tetragonal Mg2AgInSe4 (I-42m), gold substitutional on magnesium (Au_Mg), 10% Au-doped by HSE06 hybrid DFT → calculated widest gap near the Fermi level 1.136 eV, net spin moment of the cell 1 μB, largest spin moment on one atom 0.235 μB
orthorhombic sodium trithiophosphate (Cmc21), neutral hydrogen at an interstitial site (H_i), 32 atoms per supercell by HSE06 hybrid DFT → calculated widest gap near the Fermi level 1.786 eV, calculated gap between filled and empty levels 1.420 eV, net spin moment of the cell 1 μB, largest spin moment on one atom 0.126 μB
Ag3Cu3P2S8 (P1), Pb substituting for Ag (site 3 of 3), 1 in 6 by BLYP → calculated widest gap near the Fermi level 0.533 eV, calculated gap between filled and empty levels 0.106 eV [observed: undoped Ag1.5Cu1.5PS4 (alloy, Pmn21): band gap 2.37 eV (diffuse reflectance)]
trigonal MnPd2O6 (P-31m) by DFT (PBEsol) → calculated widest gap near the Fermi level 0.731 eV, calculated gap between filled and empty levels 0.731 eV
trigonal Ba3HfSn2O9 (P-3m1) by HISS → calculated widest gap near the Fermi level 5.712 eV, calculated gap between filled and empty levels 5.712 eV
triclinic Cu2InAlSSe3 (P1) by HSE06 hybrid DFT → calculated widest gap near the Fermi level 1.594 eV, calculated gap between filled and empty levels 1.594 eV
orthorhombic Ba2CdS3 (Pnma) by r2SCAN meta-GGA → calculated widest gap near the Fermi level 2.636 eV, calculated gap between filled and empty levels 2.636 eV
zircon-type scandium vanadate, niobium substitutional on vanadium (Nb_V), site fraction 1/6 by HSE12 → calculated widest gap near the Fermi level 4.767 eV, calculated gap between filled and empty levels 4.767 eV [observed: undoped ScVO4 (I41/amd): optical gap 3.49 eV (77 K, lowest band of the luminescence excitation spectrum)]
orthorhombic ordered CdS0.5Se0.5 (Pmm2), neutral vacancy on the cadmium sublattice (V_Cd) (site 2 of 6), 32 atoms per supercell by r²SCAN+rVV10 → calculated widest gap near the Fermi level 1.380 eV, calculated gap between filled and empty levels 0.000 eV
trigonal CsScHgF6 (P312), neutral hydrogen at an interstitial site (H_i), 27 atoms per supercell by HSE06 hybrid DFT → calculated widest gap near the Fermi level 2.801 eV, calculated gap between filled and empty levels 1.568 eV, net spin moment of the cell 1 μB, largest spin moment on one atom 0.324 μB
tetragonal zircon BiVO4 (I41/amd), Ru substituting for Bi, 1 in 6 by TASK → calculated widest gap near the Fermi level 2.135 eV, calculated gap between filled and empty levels 2.135 eV
β-silicon nitride, chromium substitutional on silicon (Cr_Si), site fraction 1/12 by DD-r²SCANH (remark: doubtful) → calculated widest gap near the Fermi level 3.527 eV [observed: undoped Si3N4 (amorphous): band gap 5.0 eV (stoichiometric)]